DFT results

formula, symmetry, functional, formation energy [eV per atom], observed
Cu16SiB16S31, "P2, #3", r2SCAN, -0.40, -
YAl3C3, "R3m, #160", r2SCAN, -0.42, -
KLa2Y2In2N3, "R-3m, #166", r2SCAN, -1.10, -
Ni23OsO24, "P-3m1, #164", r2SCAN+U, -1.13, -
K3Mn2Si2O8, P-4, r2SCAN+U, -2.45, -
Hf5In2B8, "P-6m2, #187", r2SCAN, -0.88, -
LiMg5Nb5O17(SO4), "Cc, #9", r2SCANh, -2.74, -
Li2ZnSi2Te2Se4, "P1, #1", r2SCAN, -0.69, -
Cu3AsS4, "Pmn21, #31", r2SCANh, -0.32, "formation enthalpy -172.2 kJ/mol (powder, 298 K, EMF)"
ordered Hf0.5Ti0.5Ru, "P4/mmm, #123", r2SCAN, -0.81, -
SrNi4O8, "R-3m, #166", r2SCAN+U+rVV10, -1.23, -
LiLa2CoO6, "I4/m, #87", r2SCAN, -2.59, -